Simulation summary

At the GAM level, orthorhombic Cd2YPt in Cmcm shows a calculated band gap of 0.00 eV.
According to r²SCAN, tetragonal CoPd4Zn in P4/mmm (at 12 GPa) (remark: doubtful: the cells may be in different spin or electronic states, so their differences needn't come from the stated change) has a net magnetization of 0.46 μB per atom.
At the GGA-PBEsol level, orthorhombic LiCu2TaSeS3 in Imm2 shows an effective mass of electrons of 1.03 m_e.
According to SCAN, tetragonal TiNbO4 in I-4m2 has a net magnetization of 0.11 μB per atom.
According to vdW-DF-cx, monoclinic Lu2Si2O7 in C2/m (at 3 GPa) has a cell volume per atom of 12.3 Å3/atom. In the lab, Lu2Si2O7 (C2/m) at ambient pressure shows a volume of 12.51 Å³/atom (293 K, diffraction).
According to r²SCAN, rhombohedral TlIn4I5 in R-3m (remark: doubtful) has an effective mass of electrons of 0.29 m_e.
According to GGA-PBE, tetragonal Ba3Ni4Ge16 in I4/mmm has a unit-cell parameter a of 6.369 Å and a c-axis lattice parameter of 23.03 Å.
At the MACE-MPA-0 (machine-learned potential) level, hexagonal MoCo7 in P-6m2 shows an incompressibility of 208 GPa.